DFT results

| Crystal | Space group | System | Method | Remark | Volume [Å³/atom] | experimental value |
|---|---|---|---|---|---|---|
| α-SnO | P4/nmm | - | DFT (LDA) | - | 16.7 | volume 18.13 Å³/atom (296 K, diffraction) |
| monoclinic AlGa2As3 | Cm | Cm configuration, 50% heteroatomic pairs | GFN1-xTB (tight binding) | - | 23.2 | - |
| rhombohedral NbTaLi2O6 | R3 | uniaxial strain ε = -0.8% along [0001] | DFT (PBE) | - | 10.8 | - |
| rhombohedral Sn2ZnMgO6 | R3 | - | DFT (LDA) | - | 11.1 | - |
| cubic PbSrO3 | Pm-3m | - | MACE-MPA-0 (machine-learned potential) | - | 15.8 | PbSrO3 (Pnma): volume 14.54 Å³/atom (diffraction) |
| K2ZnZrO4 | F-43m | at 1.5 GPa | PBEsol+U | - | 20.3 | - |
| trigonal Cu5Mg3S7Se | P3m1 | - | DFT (PBEsol) | - | 19.3 | - |
| orthorhombic NiCoSi2 | Pmc2_1 | (010)-plane biaxial strain: -1.5% | PET-OMAD-S (machine-learned potential) | - | 11.4 | - |
| rhombohedral Al10CoNb | R-3 | - | DFT (PBE) | - | 15.5 | - |
| orthorhombic Pb6Pd4Mn2Sc3 | Immm | - | DFT (PBE) | - | 22.1 | - |
| orthorhombic WCu2S2Se2 | Fmm2 | uniaxial strain ε = +1.6% along [010] | PBE+D3(BJ) | - | 21.8 | - |
| Ag2PtZn | P4/mmm | - | SevenNet-l3i5 (machine-learned potential) | doubtful: it relaxed to a cell whose proportions differ from the given one's by over 8% | 16.8 | - |
| rhombohedral Ir3La | R-3m | - | DFT (PBEsol) | - | 18.1 | - |
| Ga5Al2SbAs6 | R3m | - | GFN1-xTB (tight binding) | - | 24.0 | - |
| monoclinic BAl3N4 | Cm | - | PET-OMat-S+D3(BJ) (machine-learned potential) | - | 9.2 | - |
| antiperovskite GaCo3N | - | - | LAK | doubtful | 10.9 | - |
| rhombohedral ordered In0.5Ga1.5O3 | R3 | - | PBE+D3(BJ) | - | 10.8 | - |
| NbWTi2O8 | Pm | - | PET-OMat-S (machine-learned potential) | - | 11.5 | - |
| rock-salt VN | Fm-3m | - | PET-OMat-S (machine-learned potential) | - | 8.8 | volume 8.77 Å³/atom (diffraction) |
| hexagonal BN | - | (0001)-plane biaxial strain: -1% | rev-vdW-DF2 | - | 8.8 | unstrained BN (P63/mmc): volume 9.04 Å³/atom (diffraction) |
| PbFCl-type BaFI | - | - | DFT (PBE) | - | 30.6 | volume 28.74 Å³/atom (diffraction) |
| B1 AgF | - | - | DFT (PBEsol) | - | 14.5 | volume 14.89 Å³/atom (diffraction) |
| Mo2RhNiAl4 | R-3m | at 8 GPa | DFT (LDA) | - | 12.9 | - |
| cubic GaK2BO4 | F-43m | - | DFT (r2SCAN) | - | 13.4 | - |
| hexagonal HfSiC2 | P6_3mc | - | DFT (r2SCAN) | - | 13.1 | - |
| orthorhombic VNiCuO4 | Cmcm | - | PBE+U | - | 11.2 | - |
| monoclinic GaZnAuAs2 | P2/m | - | DFT (LDA) | - | 18.8 | - |
| tetragonal CuAl | P4/mmm | (001)-plane biaxial strain: +1.5% | vdW-DF-cx | - | 13.5 | unstrained CuAl (C2/m): volume 14.03 Å³/atom (diffraction) |
| monoclinic MoHfGaAlO8 | Cm | (010)-plane biaxial strain: -2.4% | vdW-DF-C09 | - | 12.0 | - |
| orthorhombic Sn2InAg5 | Pmm2 | at 2 GPa | PET-OMAD-S (machine-learned potential) | - | 18.8 | - |
| orthorhombic PdFe7B4 | Amm2 | at 2.5 GPa | MACE-MPA-0 (machine-learned potential) | - | 9.3 | - |
| orthorhombic TiZrSiGe | Pmmm | uniaxial strain ε = +1% along [001] | DFT (PBE) | - | 17.3 | - |